- Nb4HfO8 in P63/mmc, No. 194: r²SCAN calculated band-gap energy 1.1 eV
- 14H-silicon carbide in P3m1, No. 156: r2SCAN, without spin-orbit coupling, over all directions average electron effective mass 0.50 m_e [measured: SiC (α, wurtzite, P63mc): electron mass 0.6 m_e]
- PtPbCl4 in Cmc21, No. 36, (0 1 0) facet: r²SCAN E_surf 0.1 J/m²
- WCr2Lu2O12 in Fddd, No. 70: HSE06 calculated smallest valence-to-conduction band separation at the same k-point 3.74 eV
- germanium monosulfide (GeS) in Pm, No. 6: r2SCAN+rVV10 volume 21 Å^3/atom [measured: GeS (Pnma): volume 20.48 Å³/atom (diffraction)]
- potassium perrhenate (KReO4) in I41/a, No. 88: r²SCAN formation energy per atom -2.1 eV/atom [measured: formation enthalpy -264.02 kcal/mol, or -1.9082 eV/atom (298 K)]
- NiC4N6 in P42/mnm: r²SCAN formation energy per atom 0.3 eV/atom
- ThSrSb in I4/mmm, No. 139: r2SCAN+rVV10 calculated density 7.32 g/cc, energy above the convex hull of competing phases 47 meV per atom, cohesive energy per atom 4.60 eV/atom, density of states at the Fermi level 0.49 per eV per atom
- Cu3Pd12Sb4 in P63/m, No. 176: r²SCAN magnetization M 0.0 μB/atom
- LiGe6BF10N6 in P-3, No. 147, (0001) facet: r2SCAN+rVV10 semi-local DFT ionization potential (IP) 10.91 eV, CBM depth below vacuum (semi-local functional) 10.00 eV
- Cu3PS4 in Pmn21, gap: HSE06, wavelength: 589, thickness: 500: r2SCAN with independent particles and HSE06's gap, where absorption reaches 1 per μm (remark: by direct transitions alone, 0.17 eV above the indirect gap) absorption onset (α = 1 μm⁻¹) 2.41 eV
- Ta2SrSb2O9 in R32, No. 155, (0001) facet: r²SCAN ionization potential 5.6 eV
- L12 Al3Lu: r²SCAN modulus of rigidity 76 GPa, Young modulus 177 GPa
- Tl6Ti2Hf7 in P-3c1, No. 165: r²SCAN maximum on-site magnetic moment 1.12 μ_B, magnetisation μ_0M 0.00 T, spin polarization ratio at the Fermi energy (absolute value) 0.00 %, energy gain of the FM state over the most stable alternative spin configuration -24.9 meV per magnetic atom
- AlAu3ReSi in P4/nmm, No. 129, (0 0 1) facet, slab: large: RPBE RPBE-calculated adsorption energy E_ads for CO -0.47 eV
- TcCs2O3F3 in P63mc, No. 186: HSE06 calculated band-gap energy 4.6 eV
- CdLa2AsP3 in P21, No. 4: G0W0 with spin-orbit coupling calculated band-gap energy 0.4 eV
- Al2Ga4MnTa in P4/nmm, No. 129: r²SCAN modulus of rigidity 47 GPa, Young modulus 123 GPa
- CoS in F-43m: r2SCAN+rVV10 K_0 71 GPa
- TiAlCsO4 in Pna21, No. 33: r²SCAN formation energy per atom -3.1 eV/atom
- GaSi3C3N in R3m, No. 160: r2SCAN's harmonic phonons band-gap ZPR (fixed lattice, r2SCAN phonons) -229 meV, band gap renormalization at 300 K (fixed lattice, r2SCAN phonons) -262 meV
- BeNi5Ge3 in P63/mcm, No. 193, (10-10) facet, slab: large: RPBE DFT (RPBE) adsorption energy for H* -0.23 eV, DFT (RPBE) adsorption energy for S* -0.75 eV, DFT-RPBE ΔΔE_ads(H − S) 0.52 eV
- TlIr2As2 in I4/mmm, No. 139: PBEsol volume 21 Å^3/atom
- BaO in P4/nmm: r2SCAN+rVV10 calculated density 6.44 g/cc, energy above the convex hull of competing phases 100 meV per atom, cohesive energy per atom 5.27 eV/atom [measured: BaO (rock salt, Fm-3m): density 5.992 g/cm³ (298 K, X-ray density), cohesive energy 235 kcal/mol]
- Mg15CaGe16AsN31 in P1, No. 1, neutral Ge-site vacancy, Ge-rich: r²SCAN formation energy 0.1 eV
- SrMgHf2S6 in C2/m: r²SCAN modulus of rigidity 28 GPa, Young modulus 69 GPa
- GaCo2O6 in P42/mnm, No. 136: r²SCAN maximum on-site magnetic moment 0.76 μ_B, magnetisation μ_0M 0.43 T, spin polarization ratio at the Fermi energy (absolute value) 100 %, energy gain of the FM state over the most stable alternative spin configuration 33 meV per magnetic atom
- TaInO2 in P63/mmc, No. 194: r2SCAN+rVV10 modulus of rigidity 68 GPa, Young modulus 173 GPa
- KBa5BiZn3Ge5O21 in P21, No. 4: r²SCAN surface oxygen vacancy formation energy -0.25 eV
- Ti4GeSi3 in P21/m: r²SCAN magnetization M 0.0 μB/atom
- ordered Sn0.7Ge0.3O2 in Cmmm, No. 65: HSE06 volume 11 Å^3/atom
- B20 osmium monosilicide, no spin: r²SCAN volume 13 Å^3/atom [measured: OsSi (P213): volume 13.22 Å³/atom (diffraction)]